How well do first-principles methods describe Dy2CoGa8 (P4/mmm)?

Lattice constant a: calculated: PBE 4.239 Å | measured: 4.222 Å (Ho2CoGa8 type); 4.231 Å (tetragonal Ho2CoGa8 type, powder XRD)
Lattice constant c: calculated: PBE 11.13 Å | measured: 11.027 Å (tetragonal Ho2CoGa8 type, powder XRD)